{"compound": "barium palladium phosphide BaPd₂P₄", "space_group": "I4/mmm", "system": "lattice fixed to that of BaNi₂P₄", "method": "GGA-PBEsol", "phonon-induced electrical resistivity parallel to the basal plane at 300 K [μΩ·cm]": 27.41, "ρph(300 K) along c [μΩ·cm]": 44.92, "electron-phonon coupling strength λ": 0.370, "electronic MFP λe (T = 300 K) [nm]": 8.156}
{"compound": "Lu2O2Te", "space_group": "P-3m1", "method": "PET-OMat-S (machine-learned potential)", "remark": "without LO-TO splitting", "ω_max(Γ) [cm⁻¹]": 462}
{"compound": "hafnium palladium silicide HfPdSi", "space_group": "Pnma", "method": "r²SCAN", "GH [GPa]": 101.4, "Young's modulus (Voigt–Reuss–Hill average) [GPa]": 256.8, "VRH Poisson's ratio": 0.266, "speed of sound (longitudinal, polycrystalline) [km s⁻¹]": 5.421, "vt (polycrystal) [km s⁻¹]": 3.059, "elastic-constant Debye temperature TD [K]": 402.1}
{"compound": "MgCu2Se2", "space_group": "R-3m", "method": "PET-OMAD-S (machine-learned potential)", "average volume per atom [Å³/atom]": 17.6}
{"compound": "Ca2AlGaSb2O10", "space_group": "C2", "method": "r²SCAN", "calculated Eg (direct) [eV]": 3.558}
{"compound": "MnP-type nickel monogermanide", "system": "(010) in-plane biaxial strain of +0.8%", "expt.": "unstrained NiGe (Pnma): volume 13.40 Å³/atom (diffraction)", "method": "r²SCAN", "average volume per atom [Å³/atom]": 13.4}
{"compound": "hexagonal Laves phase Be₂Mo", "method": "r²SCAN", "bulk resistivity at room temperature [μΩ·cm]": 24.5}
{"compound": "Ca-Ti-Ir compound CaTiIr", "space_group": "P4/nmm", "method": "PET-OMat-S (machine-learned potential)", "formation energy [eV atom⁻¹]": -0.59}
{"compound": "Ti-Sn compound Ti₃Sn", "space_group": "Pm-3m", "system": "+1% strain applied along the [111] axis", "expt.": "unstrained Ti3Sn (P63/mmc): density 6 g/cm³", "method": "r²SCAN", "cell length a [Å]": 4.163, "density ρ [g/cm³]": 6.036, "mean nearest-neighbour (NN) spacing [Å]": 2.932, "min. Ti–1NN distance [Å]": 2.932, "longest Ti bond length in the first coordination shell [Å]": 2.955, "avg. transverse strain εT [%]": -0.174}
{"compound": "Mg-Ir-Cu compound Mg₃Ir₂Cu", "space_group": "Cmmm", "method": "PET-OMat-S (machine-learned potential)", "compression modulus [GPa]": 117}
{"compound": "Sr-Ni-Zn-Ga compound SrNiZnGa", "space_group": "R3m", "method": "BEEF-vdW", "near-Fermi-level density of states (DOS, window half-width ≈ 0.2 eV) [states/eV per atom]": 0.571, "average Fermi velocity [10⁵ m/s]": 4.250}
{"compound": "ordered Mg₀.₅Zn₀.₅O", "space_group": "P3m1", "system": "SL with (m, n) = (1, 1)", "method": "r²SCAN", "average volume per atom [Å³/atom]": 11.8}
{"compound": "Zr-Ti-Co-Sn compound ZrTi₂Co₆Sn₃", "space_group": "Immm", "method": "GGA-PBEsol", "formation energy [eV atom⁻¹]": -0.41}
{"compound": "Cs3CuF6", "space_group": "P-1", "system": "at 4 GPa", "method": "HSE", "calculated E_gap [eV]": 3.94}
{"compound": "SrCa3S4", "space_group": "P4/mmm", "system": "+0.75% uniaxial strain along [110]", "method": "GGA-PBEsol", "average volume per atom [Å³/atom]": 23.6}
{"compound": "Ti-Nb compound TiNb₃", "space_group": "Fm-3m", "method": "LDA", "compression modulus [GPa]": 170}